Calculated properties

Task: estimate the PBEsol result for Nb6RuPd in Pm-3.
Answer: G 85 GPa and elastic modulus 225 GPa

Task: estimate the r2SCAN result for monoclinic Li$_5$YS$_4$ in P2/m, #10.
Answer: ρ$_{calc}$ 2.40 g/cc, formation energy with respect to competing phases 17 meV atom⁻¹ and crystal binding energy relative to isolated atoms 4.12 eV/atom

Task: estimate the the study of doping limits (r²SCAN+rVV10, against HSE06's band edges) result for tetragonal ordered In$_{0.75}$Ga$_{0.25}$Sb in I-42m, #121.
Answer: n-type dopability limit below the conduction-band minimum (CBM) -0.60 eV, p-type doping limit above the VBM -0.73 eV and minimum of the electron and hole doping limits -0.73 eV

Q: What does r2SCAN give for monoclinic AgZn$_2$O(BO$_3$) in P2$_1$/c, #14?
A: The cell volume per atom is 13 Å3/atom.

Task: estimate the r2SCAN result for a (31-1)-oriented surface of monoclinic Sr$_3$Al$_2$O$_6$ (tristrontium aluminate) in C2/c, #15 (remark: perhaps lowered by a distortion).
Answer: surface formation energy 1.0 J m-2

Q: What does r2SCAN give for trigonal ScGeO$_3$ in P-31m, #162?
A: The E$_f$ is -2.7 eV/atom.

Q: What does an optimally tuned hybrid (PBE-based) give for trigonal SrCu$_2$GeS$_4$ in P3$_2$21, #154?
A: The tuned short-range exact-exchange mixing parameter is 26.6 % and the spread of the Wannier function used for tuning is 0.72 Å².

Task: estimate the r2SCAN result for orthorhombic Sc$_6$Ru$_5$Sn in Immm, #71.
Answer: bulk modulus K 139 GPa

Q: What does r²SCAN+rVV10 give for a (201)-oriented surface of monoclinic In$_2$GeSe$_4$ in C2/m, #12?
A: The surface formation energy is 0.3 J m-2.

Task: estimate the r²SCAN+rVV10 result for tetragonal Nb$_2$Al in P4$_2$/mnm, #136.
Answer: G 92 GPa and elastic modulus 233 GPa

Q: What does r²SCAN+D4 give for tetragonal LaBiOS$_2$?
A: The exfoliation energy per unit area is 32.7 meV/Å^2 and the exfoliation energy without dispersion correction is 19.3 meV/Å^2.

Task: estimate the the study of doping limits (r²SCAN+rVV10, against HSE06's band edges) result for chalcopyrite magnesium germanium phosphide.
Answer: n-type dopability limit below the conduction-band minimum (CBM) 0.16 eV and p-type doping limit above the VBM 0.38 eV

As measured, K2Mo2O7 (P-1) has a volume of 15.79 Å³/atom (diffraction).
Task: estimate the r2SCAN result for triclinic K$_2$Mo$_2$O$_7$ (potassium dimolybdate) in P-1, #2.
Answer: cell volume per atom 16 Å3/atom

Q: What does r2SCAN give for trigonal Hf$_2$MoC$_3$ in P-3m1, #164?
A: The cell volume per atom is 12 Å3/atom.

Task: estimate the r²SCAN+rVV10 result for orthorhombic La$_4$PtSe$_3$ in Cmmm, #65.
Answer: cell volume per atom 28 Å3/atom

Q: What does r2SCAN give for orthorhombic Ac$_4$GeTe$_3$ in Cmmm, #65?
A: The calculated band gap E$_g$ is 0.0 eV.